Calculated properties

## MgBeO$_{2}$ in P3m1
LDA results
remark: without LO-TO splitting
highest Γ-point phonon frequency: 873 cm⁻¹

## LaNi2Ge2 in I4/mmm, +1% uniaxial strain along [001]
r2SCAN results
remark: without LO-TO splitting
highest Γ-point phonon frequency: 235 cm⁻¹

## L12 NbRu$_{3}$
PBEsol results
remark: without LO-TO splitting
highest Γ-point phonon frequency: 209 cm⁻¹

## ordered Sn$_{0.5}$Ge$_{0.5}$O$_{2}$ in Cmmm, applied [010]–[001] shear of +2.25%
PBEsol results
remark: without LO-TO splitting
highest Γ-point phonon frequency: 731 cm⁻¹

## AgCuS in Cmcm
LDA results
remark: doubtful: it relaxed to a cell whose proportions differ from the given one's by over 8%; without LO-TO splitting
highest Γ-point phonon frequency: 331 cm⁻¹

## B1 AgBr
PBE results
remark: without LO-TO splitting
highest Γ-point phonon frequency: 68 cm⁻¹
measured: highest zone-centre phonon = 85 cm⁻¹ (25 K, far-infrared reflection)

## fluorite-type Al$_{2}$Cu, (001) biaxial strain, ε = +1.5%
PBEsol results
remark: without LO-TO splitting
highest Γ-point phonon frequency: 300 cm⁻¹

## beta-CuCl, +1.6% uniaxial deformation along [1$\bar{1}$00], cell otherwise fixed
GFN1-xTB (tight binding) results
remark: without LO-TO splitting
highest Γ-point phonon frequency: 250 cm⁻¹
measured: unstrained CuCl (F-43m): highest zone-centre phonon = 166 cm⁻¹ (4.2 K, inelastic neutron scattering)

## hcp Ag, (0001) biaxial strain, ε = -2%
SCC-DFTB (tight binding) results
remark: without LO-TO splitting
highest Γ-point phonon frequency: 110 cm⁻¹

## ordered PdGe$_{0.25}$Si$_{0.75}$ in R3
SevenNet-l3i5 (machine-learned potential) results
remark: without LO-TO splitting
highest Γ-point phonon frequency: 270 cm⁻¹

## FeNiC$_{2}$O$_{6}$ in R$\bar{3}$
MACE-MPA-0 (machine-learned potential) results
remark: not the ground state; without LO-TO splitting
highest Γ-point phonon frequency: 1328 cm⁻¹

## Al3GaO6 in R3, at 8 GPa
PBEsol results
remark: without LO-TO splitting
highest Γ-point phonon frequency: 754 cm⁻¹

## ordered AlAs$_{0.75}$Sb$_{0.25}$ in Amm2
GFN1-xTB (tight binding) results
remark: without LO-TO splitting
highest Γ-point phonon frequency: 369 cm⁻¹

## BiScO$_{3}$ in R3c
PET-OMat-S (machine-learned potential) results
remark: without LO-TO splitting
highest Γ-point phonon frequency: 628 cm⁻¹

## wurtzite ZnSe in P6$_{3}$mc, (0001) biaxial strain, ε = +2%
PBEsol results
remark: without LO-TO splitting
highest Γ-point phonon frequency: 211 cm⁻¹
measured: unstrained ZnSe (zinc blende, F-43m): highest zone-centre phonon = 205 cm⁻¹ (powder, 300 K, Raman scattering)

## Cu2InGaO4 in P-6m2, +0.75% uniaxial strain along [0001]
SevenNet-l3i5+D3(BJ) (machine-learned potential) results
remark: without LO-TO splitting
highest Γ-point phonon frequency: 699 cm⁻¹

## wurtzite InP in P6$_{3}$mc, (0001) biaxial strain, ε = +2%
PET-OMAD-S+D3(BJ) (machine-learned potential) results
remark: without LO-TO splitting
highest Γ-point phonon frequency: 333 cm⁻¹
measured: unstrained InP (zinc blende, F-43m): highest zone-centre phonon = 305 cm⁻¹ (single crystal, 300 K, Raman scattering)

## trigonal Te, (0001) biaxial strain, ε = -0.5%
PET-MAD-S 1.6 (machine-learned potential) results
remark: without LO-TO splitting
highest Γ-point phonon frequency: 137 cm⁻¹
measured: unstrained Te (P3221): highest zone-centre phonon = 142 cm⁻¹ (Raman)

## ThVB$_{4}$ in Cmmm
r2SCAN results
remark: without LO-TO splitting
highest Γ-point phonon frequency: 897 cm⁻¹

## PtAu in P-6m2, +0.75% biaxial strain in the (0001) plane
EAM (force field) results
remark: without LO-TO splitting
highest Γ-point phonon frequency: 140 cm⁻¹

## MgGa$_{2}$S$_{4}$ in Cccm
PET-OMat-S (machine-learned potential) results
remark: without LO-TO splitting
highest Γ-point phonon frequency: 401 cm⁻¹

## CdHgSTe in P3m1, +1% uniaxial deformation along [0001], cell otherwise fixed
PBEsol+D3 results
remark: without LO-TO splitting
highest Γ-point phonon frequency: 273 cm⁻¹

## Cs$_{4}$Au$_{6}$S$_{5}$ in P31m, uniaxially strained by +0.5% along [0001]
r2SCAN results
remark: without LO-TO splitting
highest Γ-point phonon frequency: 350 cm⁻¹

## CsCl-type MnV
PBEsol results
remark: without LO-TO splitting
highest Γ-point phonon frequency: 258 cm⁻¹

## PbSe in P6$_{3}$/mmc
SevenNet-0 (machine-learned potential) results
remark: without LO-TO splitting
highest Γ-point phonon frequency: 98 cm⁻¹

## GeSi5N8 in R-3m, +1.5% biaxial strain in the (0001) plane
PBEsol results
remark: without LO-TO splitting
highest Γ-point phonon frequency: 892 cm⁻¹

## Cs$_{2}$SiF$_{6}$ in Fm$\bar{3}$m, at p = 5 GPa
PBEsol results
remark: without LO-TO splitting
highest Γ-point phonon frequency: 724 cm⁻¹

## marcasite FeS$_{2}$, (001) biaxial strain, ε = +2%
LDA results
remark: without LO-TO splitting
highest Γ-point phonon frequency: 467 cm⁻¹
measured: unstrained FeS2 (Pnnm): highest zone-centre phonon = 455 cm⁻¹ (Raman scattering)

## In2Te5 in I4/m
rev-vdW-DF2 results
remark: without LO-TO splitting
highest Γ-point phonon frequency: 181 cm⁻¹

## VS2, sheet, on the lattice of SnS2
MACE-MPA-0 (machine-learned potential) results
remark: without LO-TO splitting
highest Γ-point phonon frequency: 235 cm⁻¹

## La$_{4}$FeRu$_{3}$Si$_{4}$ in I$\bar{4}$2m
SevenNet-l3i5 (machine-learned potential) results
remark: without LO-TO splitting
highest Γ-point phonon frequency: 377 cm⁻¹

## MnFe in P4/mmm, uniaxially strained by +1.6% along [001]
MACE-MPA-0 (machine-learned potential) results
remark: without LO-TO splitting
highest Γ-point phonon frequency: 132 cm⁻¹